InGaN2 (space group R3m); DFT (PBEsol); unit cell dimension a 3.350 Å; c lattice constant 16.55 Å; density 6.583 g/cm³; average nearest-neighbour interatomic distance 1.992 Å
Al₄As₃Sb (space group P3m1, No. 156); RPBE+D3 (remark: without LO-TO splitting); ω_max(Γ) 375 cm⁻¹
marcasite FeS₂, under biaxial strain of +3% in the (001) plane; DFT-LDA; harmonic mean of the directional hole effective masses 0.754 m₀; strain energy 25.88 meV per atom; average of the two in-plane principal stresses (tension taken as positive) 10.61 GPa
Sr3Ru2O5Br2 (space group I4/mmm), +1.5% biaxial strain in the (001) plane; DFT (PBEsol); atomic volume 16.7 Å^3/atom
FeMn₂Ni (space group P4/mmm, No. 123), -0.75% [110] uniaxial strain; DFT (PBE); mean transverse strain ε_trans 0.215 %
Al₄Ba (space group I4/mmm, No. 139), under 1 GPa; DFT (PBEsol); DOS near E_F (about ±0.2 eV) 0.269 states/eV per atom
Hg₂S₇SeZn₆ (space group P3m1, No. 156); DFT (PBE); formation energy from the elements -0.62 eV atom⁻¹
HgZn3Se4 (space group P3m1); PBEsol+D3(BJ); atomic volume 23.1 Å^3/atom
ilmenite-type O₃SnZn (space group R3̄, No. 148); DFT (PBE); atomic volume 11.9 Å^3/atom
HfN₂Zr (space group P4/nmm, No. 129), shear strain of +2.4% between the [100] and [001] directions; DFT (PBEsol); average nearest-neighbour interatomic distance 2.234 Å; minimum distance from Zr to its nearest neighbors 2.262 Å; longest center-to-vertex distance in the Zr coordination polyhedron 2.301 Å
FNa₂Te₂Y (space group Cmmm, No. 65); PW91; formation energy from the elements -1.70 eV atom⁻¹
GaLiSe₂ (space group Pna2₁, No. 33); r2SCAN meta-GGA; atomic volume 23.4 Å^3/atom; vs expt.: volume = 22.98 Å³/atom (diffraction)
Cu2NF (space group P-4m2), -1.5% biaxial strain in the (001) plane; DFT (PBE); calculated band-gap energy 0.00 eV
ScLuTa2O8 (space group P2); r2SCAN meta-GGA; electron band mass 1.80 m₀
MoSeTe (space group P6̄m2, No. 187); PBE+D3(BJ); bulk modulus 53 GPa
GeSi₃ (space group R3m, No. 160); Tersoff (force field) (remark: without LO-TO splitting); ω_max(Γ) 518 cm⁻¹; vs expt.: Si0.75Ge0.25 (diamond-type random alloy, Fd-3m): highest zone-centre phonon = 502 cm⁻¹ (film, 300 K, Raman scattering)
Ba₂O₉PbTi₃ (space group P3̄m1, No. 164); MACE-MPA-0+D3(BJ) (machine-learned potential); formation energy from the elements -3.05 eV atom⁻¹
Zr4Cr2C3N3 (space group P4mm), no spin; SCAN; DOS near E_F (about ±0.4 eV) 0.687 states/eV per atom; energy relative to the FM-initialized state 454.4 meV per Cr atom
O₂Si (space group Fd3̄m, No. 227); DFT (PBE); atomic volume 17.3 Å^3/atom; vs expt.: volume = 15.04 Å³/atom (diffraction)
Cd2SSe, sheet; DFT (PBEsol); average nearest-neighbour interatomic distance 2.671 Å; height difference Δz between the highest and lowest atoms 3.137 Å; unit cell dimension a 3.803 Å; average Cd-site bond length (first coordination sphere) 2.707 Å
HgCd3S4 (space group Pm), at 4.5 GPa; HSE06@PBE; calculated band-gap energy 1.76 eV
CrO₃Y (space group Pnma, No. 62); r2SCAN meta-GGA; largest local magnetic moment (spin contribution) 2.790 Bohr magnetons; vs expt.: ordered moment = 2.45 μB (for Cr, at 12 K, by neutron diffraction, on a powder)
RuNiSi4 (space group R-3m), at 2.5 GPa; DFT (PBE); DOS near E_F (about ±0.2 eV) 0.345 states/eV per atom
CaF₄Mg (space group Cmmm, No. 65), uniaxial [100] strain of +3.6%, laterally clamped; HSE06@PBE; calculated band-gap energy 8.69 eV
hexagonal diamond Si (space group P63/mmc); DFT-LDA; calculated band-gap energy 0.34 eV; vs expt.: band gap = 1.2 eV (4-layer polytype, optical transmission)
Mg2SiGeO6 (space group R3); DFT (PBE); electron band mass 0.40 m₀
AlGa₅P₆ (space group Cm, No. 8), under biaxial strain of -2% in the (001) plane; DFT (PBEsol); unit cell dimension a 6.531 Å; cell length b 11.31 Å; c lattice constant 6.710 Å; density 3.976 g/cm³; average nearest-neighbour interatomic distance 2.326 Å; minimum distance from Ga to its nearest neighbors 2.325 Å
N₅Nb₂Ti₂V (space group R3m, No. 160); MACE-MPA-0 (machine-learned potential); lowest zone-center optical phonon frequency (negative if imaginary) 94.22 cm⁻¹
MgZn2O3 (space group I-4m2), +2.4% biaxial strain in the (001) plane, other dimensions held; HSE06 hybrid DFT; calculated band-gap energy 3.03 eV; vs expt.: MgZn2O3 (alloy, P63mc): band gap = 3.99 eV (film, optical transmission)
γ-CuI; DFT (PBE); density 5.553 g/cm³; average nearest-neighbour interatomic distance 2.645 Å; unit cell dimension a 6.107 Å; average I-site bond length (4 nearest neighbors) 2.645 Å; vs expt.: density = 5.63 g/cm³ (marshite), a = 6.047 Å (zinc blende)
CoCu₂Ti (space group P4mm, No. 99), under 3 GPa; DFT (PBEsol); electronic density of states at the Fermi level N(E_F) 0.462 states/eV per atom
LiH (space group Fm-3m); DFT (PBEsol); VRH shear modulus G 45.69 GPa; Young's modulus E in the Hill approximation 97.58 GPa; elastic constant C11 92.26 GPa; elastic constant C12 10.33 GPa; elastic constant C44 49.14 GPa; vs expt.: shear modulus = 36.5 GPa (polycrystal, 298 K, 7Li isotope, Voigt average of single-crystal constants, ultrasound), Young's modulus = 76 GPa (polycrystal, 298 K, 7Li isotope, ultrasound), C11 = 63.6 GPa (single crystal, ultrasonic sound velocity), C12 = 15 GPa (single crystal, 298 K, natural Li isotopes, adiabatic), C44 = 46.2 GPa (NaCl type, single crystal, 298 K, 7Li isotope, ultrasonic)